First-principles data

Q: What does r2SCAN give for AlBe2LiS4 [Pc, #7] (temperature: 300, grain: 20)?
A: The highest principal lattice thermal conductivity (LTC) at 300 K from an r2SCAN phonon BTE calculation is 29.18 W m-1 K-1, the directionally averaged lattice thermal conductivity κl at 300 K for a monoisotopic composition (Peierls–Boltzmann equation, r2SCAN) is 27.62 W m-1 K-1, the relative weight of four-phonon processes in the scattering of heat-conducting phonons at 300 K (r2SCAN Boltzmann transport) is 5.6 %, the mean free path above which phonons carry half of the heat at 300 K (Boltzmann transport, r²SCAN) is 165.4 nm, the lattice thermal conductivity κa at 300 K from r2SCAN BTE calculations is 29.06 W m-1 K-1 and the b-axis κl at T = 300 K obtained by solving the BTE with the r²SCAN functional is 25.19 W m-1 K-1.

Q: What does r2SCAN give for Pt2PdS3 [Pmmm, #47] (temperature: 300)?
A: The highest principal lattice thermal conductivity (LTC) at 300 K from an r2SCAN phonon BTE calculation is 59.81 W m-1 K-1, the directionally averaged lattice thermal conductivity κl at 300 K for a monoisotopic composition (Peierls–Boltzmann equation, r2SCAN) is 47.79 W m-1 K-1, the relative weight of four-phonon processes in the scattering of heat-conducting phonons at 300 K (r2SCAN Boltzmann transport) is 8.0 %, the mean free path above which phonons carry half of the heat at 300 K (Boltzmann transport, r²SCAN) is 150.4 nm, the lattice thermal conductivity κa at 300 K from r2SCAN BTE calculations is 59.81 W m-1 K-1 and the b-axis κl at T = 300 K obtained by solving the BTE with the r²SCAN functional is 45.06 W m-1 K-1.

Q: What does r2SCAN give for ZnAl4P4S [R3m] (temperature: 300, grain: 20)?
A: The highest principal lattice thermal conductivity (LTC) at 300 K from an r2SCAN phonon BTE calculation is 29.21 W m-1 K-1, the directionally averaged lattice thermal conductivity κl at 300 K for a monoisotopic composition (Peierls–Boltzmann equation, r2SCAN) is 24.25 W m-1 K-1, the relative weight of four-phonon processes in the scattering of heat-conducting phonons at 300 K (r2SCAN Boltzmann transport) is 7.8 %, the mean free path above which phonons carry half of the heat at 300 K (Boltzmann transport, r²SCAN) is 78.3 nm, the lattice thermal conductivity κa at 300 K from r2SCAN BTE calculations is 29.21 W m-1 K-1 and the b-axis κl at T = 300 K obtained by solving the BTE with the r²SCAN functional is 29.21 W m-1 K-1.

Task: estimate the r2SCAN+rVV10 result for Mg6As3P [P-3m1, #164] (temperature: 300).
Answer: highest principal lattice thermal conductivity (LTC) at 300 K from an r2SCAN phonon BTE calculation 1.39 W m-1 K-1, directionally averaged lattice thermal conductivity κl at 300 K for a monoisotopic composition (Peierls–Boltzmann equation, r2SCAN) 1.30 W m-1 K-1, relative weight of four-phonon processes in the scattering of heat-conducting phonons at 300 K (r2SCAN Boltzmann transport) 18.5 %, mean free path above which phonons carry half of the heat at 300 K (Boltzmann transport, r²SCAN) 14.3 nm, lattice thermal conductivity κa at 300 K from r2SCAN BTE calculations 1.24 W m-1 K-1 and b-axis κl at T = 300 K obtained by solving the BTE with the r²SCAN functional 1.24 W m-1 K-1

Task: estimate the r2SCAN result for Be3SiP2Se2 [P-4m2, #115] (temperature: 300, grain: 20).
Answer: highest principal lattice thermal conductivity (LTC) at 300 K from an r2SCAN phonon BTE calculation 77.81 W m-1 K-1, directionally averaged lattice thermal conductivity κl at 300 K for a monoisotopic composition (Peierls–Boltzmann equation, r2SCAN) 84.09 W m-1 K-1, relative weight of four-phonon processes in the scattering of heat-conducting phonons at 300 K (r2SCAN Boltzmann transport) 4.9 %, mean free path above which phonons carry half of the heat at 300 K (Boltzmann transport, r²SCAN) 154.7 nm, lattice thermal conductivity κa at 300 K from r2SCAN BTE calculations 77.81 W m-1 K-1 and b-axis κl at T = 300 K obtained by solving the BTE with the r²SCAN functional 77.81 W m-1 K-1

Task: estimate the r2SCAN result for Bi2Al9CaSb7Te [R3m, #160].
Answer: highest principal lattice thermal conductivity (LTC) at 300 K from an r2SCAN phonon BTE calculation 16.43 W m-1 K-1

Q: What does r2SCAN+rVV10 give for HgMg3Po4 [I-42m, #121] (temperature: 300)?
A: The highest principal lattice thermal conductivity (LTC) at 300 K from an r2SCAN phonon BTE calculation is 0.75 W m-1 K-1, the directionally averaged lattice thermal conductivity κl at 300 K for a monoisotopic composition (Peierls–Boltzmann equation, r2SCAN) is 0.72 W m-1 K-1, the four-phonon contribution to the total scattering rate of heat-carrying phonons at 300 K (dispersion-corrected r2SCAN) is 35 %, the mean free path above which phonons carry half of the heat at 300 K (Boltzmann transport, r²SCAN) is 11.0 nm, the lattice thermal conductivity κa at 300 K from r2SCAN BTE calculations is 0.75 W m-1 K-1 and the b-axis κl at T = 300 K obtained by solving the BTE with the r²SCAN functional is 0.75 W m-1 K-1.

Task: estimate the r2SCAN+rVV10 result for Se2S [C2, #5].
Answer: highest principal lattice thermal conductivity (LTC) at 300 K from an r2SCAN phonon BTE calculation 2.25 W m-1 K-1

Q: What does r2SCAN give for SnTiO4 [Cmm2, #35] (temperature: 300)?
A: The highest principal lattice thermal conductivity (LTC) at 300 K from an r2SCAN phonon BTE calculation is 17.37 W m-1 K-1, the directionally averaged lattice thermal conductivity κl at 300 K for a monoisotopic composition (Peierls–Boltzmann equation, r2SCAN) is 13.27 W m-1 K-1, the relative weight of four-phonon processes in the scattering of heat-conducting phonons at 300 K (r2SCAN Boltzmann transport) is 11.0 %, the mean free path above which phonons carry half of the heat at 300 K (Boltzmann transport, r²SCAN) is 34.5 nm, the lattice thermal conductivity κa at 300 K from r2SCAN BTE calculations is 8.95 W m-1 K-1 and the b-axis κl at T = 300 K obtained by solving the BTE with the r²SCAN functional is 13.00 W m-1 K-1.

Q: What does r2SCAN give for AlZnRb2As2Br [I-4m2, #119] (temperature: 300)?
A: The highest principal lattice thermal conductivity (LTC) at 300 K from an r2SCAN phonon BTE calculation is 1.89 W m-1 K-1, the directionally averaged lattice thermal conductivity κl at 300 K for a monoisotopic composition (Peierls–Boltzmann equation, r2SCAN) is 1.45 W m-1 K-1, the four-phonon contribution to the total scattering rate of heat-carrying phonons at 300 K (r2SCAN) is 24 %, the mean free path above which phonons carry half of the heat at 300 K (Boltzmann transport, r²SCAN) is 6.1 nm, the lattice thermal conductivity κa at 300 K from r2SCAN BTE calculations is 1.89 W m-1 K-1 and the b-axis κl at T = 300 K obtained by solving the BTE with the r²SCAN functional is 1.89 W m-1 K-1.

Task: estimate the r2SCAN result for MgZrB2O6 [R-3, #148] (temperature: 300).
Answer: highest principal lattice thermal conductivity (LTC) at 300 K from an r2SCAN phonon BTE calculation 9.74 W m-1 K-1, directionally averaged lattice thermal conductivity κl at 300 K for a monoisotopic composition (Peierls–Boltzmann equation, r2SCAN) 9.34 W m-1 K-1, relative weight of four-phonon processes in the scattering of heat-conducting phonons at 300 K (r2SCAN Boltzmann transport) 3.8 %, mean free path above which phonons carry half of the heat at 300 K (Boltzmann transport, r²SCAN) 29.9 nm, lattice thermal conductivity κa at 300 K from r2SCAN BTE calculations 9.74 W m-1 K-1 and b-axis κl at T = 300 K obtained by solving the BTE with the r²SCAN functional 9.74 W m-1 K-1

Task: estimate the r2SCAN result for Rb4Pt3S5 [R-3] (temperature: 300).
Answer: highest principal lattice thermal conductivity (LTC) at 300 K from an r2SCAN phonon BTE calculation 0.58 W m-1 K-1, directionally averaged lattice thermal conductivity κl at 300 K for a monoisotopic composition (Peierls–Boltzmann equation, r2SCAN) 0.47 W m-1 K-1, relative weight of four-phonon processes in the scattering of heat-conducting phonons at 300 K (r2SCAN Boltzmann transport) 9.7 %, mean free path above which phonons carry half of the heat at 300 K (Boltzmann transport, r²SCAN) 13.9 nm, lattice thermal conductivity κa at 300 K from r2SCAN BTE calculations 0.58 W m-1 K-1 and b-axis κl at T = 300 K obtained by solving the BTE with the r²SCAN functional 0.58 W m-1 K-1

Task: estimate the r2SCAN+rVV10 result for zinc blende indium arsenide [F-43m, #216].
Answer: highest principal lattice thermal conductivity (LTC) at 300 K from an r2SCAN phonon BTE calculation 26.81 W m-1 K-1

Q: What does r2SCAN give for PdCaO3 [Cmcm, #63] (temperature: 300)?
A: The highest principal lattice thermal conductivity (LTC) at 300 K from an r2SCAN phonon BTE calculation is 39.82 W m-1 K-1, the directionally averaged lattice thermal conductivity κl at 300 K for a monoisotopic composition (Peierls–Boltzmann equation, r2SCAN) is 25.37 W m-1 K-1, the relative weight of four-phonon processes in the scattering of heat-conducting phonons at 300 K (r2SCAN Boltzmann transport) is 4.6 %, the mean free path above which phonons carry half of the heat at 300 K (Boltzmann transport, r²SCAN) is 39.2 nm, the lattice thermal conductivity κa at 300 K from r2SCAN BTE calculations is 39.82 W m-1 K-1 and the b-axis κl at T = 300 K obtained by solving the BTE with the r²SCAN functional is 12.75 W m-1 K-1.

Task: estimate the r2SCAN+rVV10 result for αII-vanadyl phosphate.
Answer: highest principal lattice thermal conductivity (LTC) at 300 K from an r2SCAN phonon BTE calculation 13.38 W m-1 K-1

Q: What does r2SCAN give for LaSbSiO6 [P312] (temperature: 300)?
A: The highest principal lattice thermal conductivity (LTC) at 300 K from an r2SCAN phonon BTE calculation is 9.50 W m-1 K-1, the directionally averaged lattice thermal conductivity κl at 300 K for a monoisotopic composition (Peierls–Boltzmann equation, r2SCAN) is 8.82 W m-1 K-1, the relative weight of four-phonon processes in the scattering of heat-conducting phonons at 300 K (r2SCAN Boltzmann transport) is 4.4 %, the mean free path above which phonons carry half of the heat at 300 K (Boltzmann transport, r²SCAN) is 28.9 nm, the lattice thermal conductivity κa at 300 K from r2SCAN BTE calculations is 9.50 W m-1 K-1 and the b-axis κl at T = 300 K obtained by solving the BTE with the r²SCAN functional is 9.50 W m-1 K-1.

Task: estimate the r2SCAN result for HfSiO4 (hafnium silicate) [I4_1/amd, #141] (temperature: 300, grain: 20).
Answer: highest principal lattice thermal conductivity (LTC) at 300 K from an r2SCAN phonon BTE calculation 22.18 W m-1 K-1, directionally averaged lattice thermal conductivity κl at 300 K for a monoisotopic composition (Peierls–Boltzmann equation, r2SCAN) 20.40 W m-1 K-1, relative weight of four-phonon processes in the scattering of heat-conducting phonons at 300 K (r2SCAN Boltzmann transport) 3.4 %, mean free path above which phonons carry half of the heat at 300 K (Boltzmann transport, r²SCAN) 88.6 nm, lattice thermal conductivity κa at 300 K from r2SCAN BTE calculations 19.31 W m-1 K-1 and b-axis κl at T = 300 K obtained by solving the BTE with the r²SCAN functional 19.31 W m-1 K-1
Experimentally, HfSiO4 (I41/amd) has a thermal conductivity of 11 W/(m K) (polycrystal, 295 K).

Q: What does r2SCAN+rVV10 give for alpha-tin selenide [Pnma, #62]?
A: The highest principal lattice thermal conductivity (LTC) at 300 K from an r2SCAN phonon BTE calculation is 2.88 W m-1 K-1.

Task: estimate the r2SCAN+rVV10 result for GaInTl2Te4 [I-42m, #121] (temperature: 300).
Answer: highest principal lattice thermal conductivity (LTC) at 300 K from an r2SCAN phonon BTE calculation 0.80 W m-1 K-1, directionally averaged lattice thermal conductivity κl at 300 K for a monoisotopic composition (Peierls–Boltzmann equation, r2SCAN) 0.45 W m-1 K-1, relative weight of four-phonon processes in the scattering of heat-conducting phonons at 300 K (r2SCAN Boltzmann transport) 30.8 %, mean free path above which phonons carry half of the heat at 300 K (Boltzmann transport, r²SCAN) 3.4 nm, lattice thermal conductivity κa at 300 K from r2SCAN BTE calculations 0.27 W m-1 K-1 and b-axis κl at T = 300 K obtained by solving the BTE with the r²SCAN functional 0.27 W m-1 K-1

Q: What does r2SCAN give for Na4SnO4 (sodium orthostannate) [P-1, #2]?
A: The highest principal lattice thermal conductivity (LTC) at 300 K from an r2SCAN phonon BTE calculation is 3.43 W m-1 K-1.

Task: estimate the r2SCAN result for orthorhombic-I ZrO2 [Pbca].
Answer: highest principal lattice thermal conductivity (LTC) at 300 K from an r2SCAN phonon BTE calculation 11.76 W m-1 K-1

Task: estimate the r2SCAN result for NaIO3 (sodium iodate) [Pnma, #62] (temperature: 300).
Answer: highest principal lattice thermal conductivity (LTC) at 300 K from an r2SCAN phonon BTE calculation 1.71 W m-1 K-1, directionally averaged lattice thermal conductivity κl at 300 K for a monoisotopic composition (Peierls–Boltzmann equation, r2SCAN) 1.58 W m-1 K-1, relative weight of four-phonon processes in the scattering of heat-conducting phonons at 300 K (r2SCAN Boltzmann transport) 15.0 %, mean free path above which phonons carry half of the heat at 300 K (Boltzmann transport, r²SCAN) 8.2 nm, lattice thermal conductivity κa at 300 K from r2SCAN BTE calculations 1.49 W m-1 K-1 and b-axis κl at T = 300 K obtained by solving the BTE with the r²SCAN functional 1.71 W m-1 K-1

Task: estimate the r2SCAN+rVV10 result for Sn2PbGeTe4 [Pm, #6].
Answer: highest principal lattice thermal conductivity (LTC) at 300 K from an r2SCAN phonon BTE calculation 1.56 W m-1 K-1

Q: What does r2SCAN+rVV10 give for Ga3LiAs2Se2 [P-4m2, #115] (temperature: 300)?
A: The highest principal lattice thermal conductivity (LTC) at 300 K from an r2SCAN phonon BTE calculation is 23.40 W m-1 K-1, the directionally averaged lattice thermal conductivity κl at 300 K for a monoisotopic composition (Peierls–Boltzmann equation, r2SCAN) is 19.04 W m-1 K-1, the relative weight of four-phonon processes in the scattering of heat-conducting phonons at 300 K (r2SCAN Boltzmann transport) is 11.6 %, the mean free path above which phonons carry half of the heat at 300 K (Boltzmann transport, r²SCAN) is 151.0 nm, the lattice thermal conductivity κa at 300 K from r2SCAN BTE calculations is 23.40 W m-1 K-1 and the b-axis κl at T = 300 K obtained by solving the BTE with the r²SCAN functional is 23.40 W m-1 K-1.